crystal, space group, case, functional, formation energy from the elements [eV atom⁻¹], measured
orthorhombic GaCdSbSe, "Pca21, orthorhombic", -, r²SCAN+rVV10, -0.44, -
monoclinic NbMg15Si16O48, "Cm, monoclinic", -, r2SCAN meta-GGA, -2.76, -
monoclinic Cu2P7, "C2/m, monoclinic", -, r2SCAN meta-GGA, -0.15, -
rhombohedral GeAs2Te4, "R-3m, rhombohedral", -, r²SCAN+D4, 0.01, -
orthorhombic Sn8CoLa4, "Pmm2, orthorhombic", -, r2SCAN meta-GGA, -0.65, -
tetragonal Ta54N, "P4/mmm, tetragonal", ISPIN = 1, r2SCAN meta-GGA, -0.05, -
orthorhombic Rb2SbBr5, "Pnma, orthorhombic", -, r²SCAN+rVV10, -1.37, -
tetragonal TiCrSbO6, "P42nm, tetragonal", -, r²SCAN+U, -2.43, -
triclinic Zn6VO16P3, "P1, triclinic", -, PBE0, -2.08, -
orthorhombic CrSeCl, "Pmmn, orthorhombic", -, r²SCAN+rVV10, -1.16, -
monoclinic V3Ba2O9, "Cc, monoclinic", -, r²SCAN+U, -2.86, -
tetragonal GaTcSi, "I4mm, tetragonal", -, r2SCAN meta-GGA, -0.45, -
CsBa2Ta3O10, P4/mmm, -, r2SCAN meta-GGA, -3.17, -
CdGeO3, C2/c, -, r2SCAN meta-GGA, -1.64, -
monoclinic Bi4Hg3Sb2, "C2/c, monoclinic", -, r2SCAN meta-GGA, 0.04, -
tetragonal AlInBaSe4, "P4/nbm, tetragonal", -, r²SCAN+rVV10, -1.38, -
tetragonal PZT 75/25, "I4mm, tetragonal", -, HSE06 hybrid DFT, -2.48, -
orthorhombic PbSr2, "Pnma, orthorhombic", -, r2SCAN meta-GGA, -0.72, -
tetragonal In2SrBa2O6, "I4/mmm, tetragonal", -, r2SCAN meta-GGA, -2.45, -
orthorhombic Zn12Sc24SiN12, "Amm2, orthorhombic", ISPIN = 1, r2SCAN meta-GGA, -1.21, -
Zr3N4, C2/m, -, r2SCAN meta-GGA, -1.77, -
tetragonal copper(II) gallate, "I41/amd, tetragonal", -, r²SCAN+U, -1.74, CuGa2O4 (Fd-3m): formation enthalpy -1228 kJ/mol (298 K)
MgZnS2, Pna21, -, r2SCAN meta-GGA, -1.31, -
cubic dimagnesium silicide, "Fm-3m, cubic", -, r²SCAN+rVV10, -0.20, formation enthalpy -67 kJ/mol